Simulation summary

According to PBEsol, cubic Sc$_3$SnB (space group Pm-3m, #221) has a bulk modulus K of 89 GPa. According to r²SCAN, orthorhombic HfTiN (space group Cmmm, #65) has a bulk modulus K of 208 GPa. At the r²SCAN level, rhombohedral LiCa$_3$OsO$_6$ (space group R-3c, #167) shows a bulk modulus K of 112 GPa. According to r²SCAN+rVV10, tetragonal CaCdZn$_2$Se$_4$ (space group I-4, #82) has a bulk modulus K of 54 GPa. According to r²SCAN, HfTa3N6 (space group P21/m) has a bulk modulus K of 300 GPa. At the r²SCAN+rVV10 level, rhombohedral PrInTe$_2$ (space group R-3m, #166) shows a bulk modulus K of 31 GPa. According to r²SCAN, trigonal SnSi$_3$O$_8$ (space group P3$_2$21, #154) has a bulk modulus K of 34 GPa. At the r²SCAN level, cubic YGe$_{64}$ (space group P-43m, #215) shows a bulk modulus K of 62 GPa. At the r²SCAN+U level, monoclinic Li$_3$CrV$_2$O$_6$ (space group C2/m, #12) shows a bulk modulus K of 132 GPa. At the r²SCAN level, cubic Sr$_4$Ir$_6$O$_{19}$ (space group I23, #197) shows a bulk modulus K of 112 GPa. At the r²SCAN level, spinel CuCr$_2$Se$_4$ shows a bulk modulus K of 80 GPa. As measured, CuCr2Se4 (Fd-3m) has a bulk modulus of 82 GPa (powder, 300 K, diamond-cell X-ray diffraction in helium). According to r²SCAN, NdTm3S6 (space group P21/m) has a bulk modulus K of 81 GPa. According to r²SCAN+rVV10, tetragonal Ga$_4$GeSb$_2$Te (space group I-4, #82) has a bulk modulus K of 56 GPa. At the r²SCAN level, orthorhombic CaPtGe (space group Pnma, #62) shows a bulk modulus K of 100 GPa. According to r²SCAN+D4, orthorhombic LaAsTe (space group Pnma, #62) has a bulk modulus K of 62 GPa. At the r²SCAN+U level, monoclinic Pb2CoWO6 (space group C2/m) shows a bulk modulus K of 149 GPa. According to r²SCAN, cubic GaCr$_4$Te$_8$ (space group F-43m, #216) has a bulk modulus K of 40 GPa. According to r²SCAN+rVV10, monoclinic FeSbTe (space group P2$_1$/c, #14) has a bulk modulus K of 110 GPa. At the r²SCAN level, tetragonal Rb$_2$HgSnSe$_4$ (space group I-42m, #121) shows a bulk modulus K of 21 GPa. According to r²SCAN+U, monoclinic Cu$_2$CoSiO$_5$ (space group C2/c, #15) has a bulk modulus K of 133 GPa. At the r²SCAN+U level, tetragonal LiNiVO$_4$ (space group P4$_1$22, #91) shows a bulk modulus K of 135 GPa. According to r²SCAN, cubic Mn$_{12}$Ru$_{17}$ (space group I-43m, #217) has a bulk modulus K of 198 GPa. According to r²SCAN, rhombohedral MgSiF$_6$ (space group R-3, #148) has a bulk modulus K of 33 GPa. At the r²SCAN+rVV10 level, tetragonal LiGaPo$_2$ (space group I-42d, #122) shows a bulk modulus K of 27 GPa. According to r²SCAN+rVV10, monoclinic Ta$_{11}$W$_5$ (space group Pm, #6) has a bulk modulus K of 236 GPa. At the r²SCAN level, CaGa2Te4 (space group Cccm) shows a bulk modulus K of 28 GPa. According to r²SCAN, hexagonal Co$_5$Ir (space group P-62m, #189) has a bulk modulus K of 245 GPa. According to r²SCAN, cubic Ho$_2$Rh$_6$B (space group Fm-3m, #225) has a bulk modulus K of 196 GPa. At the r²SCAN level, BaSrMo2O6 (space group P4/mmm) shows a bulk modulus K of 186 GPa. According to r²SCAN, orthorhombic Ba$_2$VN$_3$ (space group Cmce, #64) has a bulk modulus K of 80 GPa. According to r²SCAN+rVV10, rhombohedral Sr$_{14}$Sn$_3$As$_{12}$ (space group R3, #146) has a bulk modulus K of 43 GPa. At the r²SCAN level, monoclinic WAs$_2$ (space group C2/m, #12) shows a bulk modulus K of 160 GPa.